First-principles data

Task: estimate the PBEsol+DMFT result for CdMoN₂ (space group P6₃mc).
Answer: theoretical band gap 0.00 eV

Q: What does DFT (PBEsol) give for LaAg₃AuSi₂ (space group Amm2)?
A: The volume is 18.4 Å³ per atom.

Q: What does HSE03 give for fct CoPt (-2.25% biaxial strain parallel to (001), zero out-of-plane strain) (remark: doubtful: the run may have ended in a false, metastable or unconverged electronic or spin state)?
A: The density of states within about 0.2 eV of the Fermi level is 0.434 states/eV per atom, the spin polarisation near the Fermi level is -45.84 % and the largest spin moment on one atom is 2.417 μB.
Experiment gives CoPt (P4/mmm) an ordered moment of 1.7 μB (for Co, on a powder).

Task: estimate the DFT (PBEsol) result for Ag₂HgSnSTe₃ (space group Cm) (under biaxial strain of +1.6% in the (010) plane).
Answer: energy relative to the unstrained cell 3.180 meV/atom and mean in-plane stress, positive in tension 1.058 GPa

Q: What does DFT (PBEsol) give for Hf₄Ti₂SiGe₃ (space group Amm2)?
A: The volume is 17.3 Å³ per atom.

Task: estimate the DFT (PBEsol) result for Rh₄CoAl₅ (space group P4/mmm).
Answer: density 7.869 g/cm³, mean distance to the nearest neighbour 2.538 Å, lattice constant a 2.950 Å, lattice constant c 14.68 Å and mean distance from the Rh site to its first shell of neighbours 2.670 Å

Task: estimate the PET-OMat-S (machine-learned potential) result for NiTe2 (space group P63/mmc) (remark: doubtful: it includes the strain energy of another functional's geometry).
Answer: formation energy -0.10 eV per atom
Experimentally, NiTe2 (P-3m1) has a formation enthalpy of -21 kcal/mol, or -0.304 eV/atom (298 K).

Task: estimate the r2SCAN+D3(BJ) result for CrSeSO8 (space group Cm).
Answer: net magnetic moment 0.18 μB per atom

Task: estimate the HSE06+D3 result for GeClF₃ (space group Cmc2₁) (at p = 3 GPa).
Answer: theoretical band gap 6.24 eV

Task: estimate the r2SCAN+rVV10 result for TiNbSe2Te2 (space group P3m1).
Answer: formation energy -0.90 eV per atom

Q: What does DFT (PBEsol) give for Y₂Al₃Si₂ (space group C2/m) (-3.6% biaxial strain parallel to (100), zero out-of-plane strain)?
A: The density of states within about 0.2 eV of the Fermi level is 0.292 states/eV per atom, the energy relative to the unstrained cell is 39.23 meV/atom and the mean in-plane stress, positive in tension is -10.14 GPa.

Q: What does HSE06+D3(BJ) give for Hf₃Ti₂Se₇Te₃ (space group P3m1)?
A: The theoretical band gap is 0.00 eV.

Q: What does PET-MAD-S 1.6 (machine-learned potential) give for Ge₆Si₃C (space group R3m)?
A: The volume is 19.8 Å³ per atom.

Task: estimate the hybrid DFT (HSE06) result for BaSc₂Te₄O₁₂ (space group P1̄).
Answer: density 4.717 g/cm³, mean distance to the nearest neighbour 1.921 Å, lattice constant a 5.602 Å, lattice constant b 7.309 Å, lattice constant c 8.025 Å and mean distance from the Te site to its 3 nearest neighbours 1.858 Å

Q: What does r2SCAN+D3(BJ) give for Hf₂Zr₂Se₇Te (space group Cm)?
A: The volume is 26.2 Å³ per atom.

Task: estimate the DFT-LDA result for Mg₅PbSSe₅ (space group R3).
Answer: hole mass (harmonic mean over directions) 1.196 m_e, shear modulus (Hill average) 10.92 GPa, Young's modulus (Hill average) 30.31 GPa, elastic constant C11 64.07 GPa and elastic constant C12 45.19 GPa

Q: What does DFT-LDA give for CaSnCl₄ (space group C2/m) (remark: doubtful)?
A: The hole mass (harmonic mean over directions) is 1.069 m_e.

Task: estimate the DFT (r2SCAN) result for Cd3Hg2Se5 (space group Imm2).
Answer: formation energy -0.54 eV per atom

Task: estimate the DFT (PBEsol) result for Hf₂TiWC₄ (space group C2/m).
Answer: density of states within about 0.2 eV of the Fermi level 0.302 states/eV per atom

Task: estimate the r2SCAN+D3(BJ)-ATM result for Hf₃Al (space group Pm3̄n).
Answer: formation energy -0.16 eV per atom

Q: What does DFT (r2SCAN) give for La₄AgSe₇ (space group C2/m)?
A: The density is 5.897 g/cm³, the mean distance to the nearest neighbour is 2.815 Å, the lattice constant a is 15.81 Å, the lattice constant b is 5.116 Å, the lattice constant c is 11.01 Å and the β of the conventional cell is 129.7 °.

Q: What does mBEEF give for RbAgHgSe₂ (space group I4̄m2)?
A: The volume is 28.5 Å³ per atom.

Task: estimate the DFT (PBEsol) result for Hf₂Mg₂C (space group R3̄m).
Answer: lowest optical phonon at the zone centre (negative if imaginary) 39.52 cm⁻¹

Task: estimate the MN15-L result for Na2LiFeH6 (space group P-3m1).
Answer: density of states within about 0.2 eV of the Fermi level 0.459 states/eV per atom, spin polarisation near the Fermi level -100 % and largest spin moment on one atom 1.319 μB